| Formula | Space group | Case | Theory | Remark | Result | measured |
|---|---|---|---|---|---|---|
| rhombohedral Sn4GeS3Te2 | R3m, No. 160 | -0.5% biaxial strain parallel to (0001) | DFT-PBE | - | atomic volume 27.1 Å3/atom | - |
| rocksalt titanium monocarbide | - | - | DFT-PBEsol | - | atomic volume 9.9 Å3/atom | volume 10.13 Å³/atom (diffraction) |
| cadmium(II) chloride | - | nanosheet | PBE+D3 | - | conduction band minimum below the vacuum level 4.16 eV | - |
| orthorhombic NiPdSn8 | C222, No. 21 | - | DFT-PBEsol | doubtful: the k-mesh, or the interpolation on it, may be too coarse | density of states within about 0.2 eV of the Fermi energy 0.342 states/eV per atom | - |
| rhombohedral PbSnSe3 | R3m, No. 160 | - | rev-vdW-DF2 | - | density of states within about 0.2 eV of the Fermi energy 0.286 states/eV per atom | - |
| GaAlPSb | Pmm2 | - | GW (G₀W₀@PBE) | doubtful: the step to a band edge, which was taken from another method's bands, may not hold here | theoretical VBM–CBM gap 1.00 eV | - |
| hexagonal CrPI | P-6m2, No. 187 | - | rev-vdW-DF2 | - | mass density 4.819 g/cm3; mean NN distance 2.530 Å; lattice parameter a 3.663 Å; c lattice constant 12.45 Å; avg. NN distance at the Cr site (6 neighbors) 2.596 Å | - |
| GaAlO3 | Cm | -0.75% biaxial strain in the (100) plane | DFT-PBE | - | effective mass of electrons 0.32 m_e | - |
| cubic MoLi7 | Fm-3m, No. 225 | - | DFT-PBE | doubtful: it includes the strain energy of another functional's geometry | enthalpy of formation 0.36 eV per atom | - |
| monoclinic ordered Sc0.75In0.25N | P2_1/m, No. 11 | -0.75% [100] uniaxial strain | SevenNet-l3i5+D3(BJ) (machine-learned potential) | - | strain energy E_s 0.599 meV atom⁻¹; uniaxial tensile stress (negative in compression) -2.215 GPa | - |
| tetragonal ordered PbCl0.4Br1.6 | P4/n, No. 85 | - | DFT-r2SCAN | - | enthalpy of formation -1.23 eV per atom | - |
| tetragonal YBi2O4Cl | P4/mmm, No. 123 | +2.25% biaxial strain parallel to (110) | DFT-PBEsol | - | strain energy E_s 7.910 meV atom⁻¹; half-trace of the in-plane stress tensor (compression negative) 3.560 GPa | - |
| trigonal WSSe | P3m1, No. 156 | +2.4% biaxial strain parallel to (0001) | WC | - | theoretical lowest direct bandgap 0.981 eV | WSSe (alloy, P63/mmc): optical gap 1.77 eV (1 layer, micro-photoluminescence peak) |
| Pb2TeSeO6 | Pm | -3% uniaxial strain along [010], other dimensions held | PBE0@PBE | - | theoretical VBM–CBM gap 4.14 eV | - |
| GaNbZr2H6 | Amm2 | at 1.5 GPa | DFT-PBE | - | density of states within about 0.2 eV of the Fermi energy 0.367 states/eV per atom | - |
| hexagonal CoSb6Te2 | P-62m, No. 189 | - | DFT-PBE | - | enthalpy of formation 0.17 eV per atom | - |
| rhombohedral Mo3Fe3Ga2 | R-3m, No. 166 | - | DFT-PBEsol | - | lattice parameter a 4.190 Å; c lattice constant 20.53 Å; mass density 9.493 g/cm3; mean NN distance 2.493 Å | - |
| 2H-elemental silver | - | +1.2% biaxial strain parallel to (10-10) | WC | - | density of states within about 0.2 eV of the Fermi energy 0.289 states/eV per atom; average v_F 13.05 10⁵ m/s | - |
| WMoO6 | - | sheet, +0.75% biaxial strain in its plane | RPBE | - | strain energy E_s 1.475 meV atom⁻¹; mean in-plane stress (σ_xx + σ_yy)/2 (negative in compression) 1.711 N/m | - |
| Cu2CoSe3 | P-6m2 | - | MACE-MPA-0 (machine-learned potential) | - | softest optical mode frequency at q = 0 (negative if unstable) -96.52 cm^-1 | - |
| tetragonal lanthanum copper oxyselenide | P4/nmm, No. 129 | -1% [100] uniaxial strain | MACE-MPA-0+D3(BJ) (machine-learned potential) | - | atomic volume 17.5 Å3/atom | unstrained LaCuOSe (P4/nmm): volume 18.19 Å³/atom (diffraction) |
| orthorhombic HfTaSi | Pnma, No. 62 | lattice parameters set to HfMoSi values | DFT-PBEsol | - | density of states within about 0.4 eV of the Fermi energy 0.492 states/eV per atom | - |
| rhombohedral CdSnPAs | R3m, No. 160 | - | PBE+D3 | - | atomic volume 27.7 Å3/atom | - |
| orthorhombic ordered SnS0.5Se0.5 | Amm2, No. 38 | -1% biaxial strain parallel to (001) | LDA (VWN) | doubtful | theoretical VBM–CBM gap 0.15 eV | - |
| Mo8N5 | Cmmm | - | PET-OMat-S (machine-learned potential) | without LO-TO splitting | highest-frequency Γ mode without LO–TO splitting 660 cm^-1 | - |
| Na2NiCl4 | I41/amd | +3% biaxial strain in the (001) plane | DFT-PBEsol | - | lattice parameter a 8.004 Å; c lattice constant 10.05 Å; mass density 2.543 g/cm3; mean NN distance 2.391 Å; minimum first-shell distance around Ni 2.247 Å; largest Ni–ligand distance in the first coordination shell 2.247 Å | - |
| monoclinic TaMoAs2I2 | Cm, No. 8 | +1% [010] uniaxial strain | PBE+D3(BJ) | doubtful | density of states within about 0.2 eV of the Fermi energy 0.382 states/eV per atom | - |
| ScBi2SbTe6 | R3m | - | PBE+D3(BJ) | - | lattice parameter a 4.268 Å; c lattice constant 60.60 Å; mass density 7.034 g/cm3; mean NN distance 3.010 Å; minimum first-shell distance around Sb 2.983 Å; largest Sb–ligand distance in the first coordination shell 3.177 Å | - |
| Zr5Al2C3 | R-3m | +0.5% biaxial strain in the (0001) plane | DFT-PBEsol | - | density of states within about 0.2 eV of the Fermi energy 0.286 states/eV per atom; strain energy E_s 0.866 meV atom⁻¹; half-trace of the in-plane stress tensor (compression negative) 1.679 GPa | - |
| orthorhombic boron nitride | Fmm2, No. 42 | -2.4% biaxial strain parallel to (010) | DFT (LDA) | without LO-TO splitting | highest-frequency Γ mode without LO–TO splitting 1559 cm^-1 | unstrained BN (hexagonal, AA' stacking, P63/mmc): highest zone-centre phonon 1366 cm⁻¹ (Raman spectroscopy) |
| hcp Sc | P63/mmc | +2.25% biaxial strain in the (10-10) plane, other dimensions held | MACE-MPA-0 (machine-learned potential) | - | softest optical mode frequency at q = 0 (negative if unstable) 134.7 cm^-1 | - |
| hexagonal Zr2SnO3 | P-6m2, No. 187 | - | DFT-r2SCAN | doubtful: it includes the strain energy of another functional's geometry | enthalpy of formation -2.27 eV per atom | - |